[PBE+D3(BJ)] Mo2Re2S7Se in P3m1, +3% biaxial strain in the (0001) plane: volume = 18.0 Å³/atom
[PET-OMat-S (machine-learned potential)] GeSiN2O in Cm, -1.5% biaxial strain in the (001) plane: volume = 12.7 Å³/atom
[GFN1-xTB (tight binding)] LiBi6Se8 in R-3: volume = 25.0 Å³/atom
[TPSS] Mg3SeTe2 in Imm2: volume = 31.6 Å³/atom
[SevenNet-0 (machine-learned potential)] Mg4Zn4S5Se3 in R3m, -1% biaxial strain in the (0001) plane: volume = 22.7 Å³/atom
[PBE+D3] CaCu2SnSe4 in I-4: volume = 26.0 Å³/atom
[rigid-ion Morse (force field)] Mg2TiSiO6 in R3, -0.8% biaxial strain in the (10-10) plane: volume = 9.8 Å³/atom
[PET-MAD-S 1.6 (machine-learned potential)] Sn3C2Ge in I-4m2: volume = 19.6 Å³/atom
[DFT-r2SCAN] MgZnO2 in Cm, -1% biaxial strain in the (100) plane: volume = 11.7 Å³/atom
[rev-vdW-DF2] NiBNP in P-6m2, +1.2% biaxial strain in the (0001) plane: volume = 13.8 Å³/atom
[PET-OMat-S (machine-learned potential)] L12 ScAl3 in Pm-3m: volume = 17.3 Å³/atom
[DFT-PBEsol] PtVSi in P63/mmc, -1.5% biaxial strain in the (0001) plane: volume = 13.3 Å³/atom
[MACE-MPA-0 (machine-learned potential)] H2Mg2SiO5 in Imm2: volume = 12.0 Å³/atom
[DFT-PBE] WTi3O8 in C2/m: volume = 11.0 Å³/atom
[PET-MAD-S 1.6 (machine-learned potential)] Cu3Au-type TaIr3: volume = 14.9 Å³/atom; vs measured: volume = 14.70 Å³/atom (diffraction)
[rSCAN] Ru2CoAgAl4 in R-3m: volume = 13.3 Å³/atom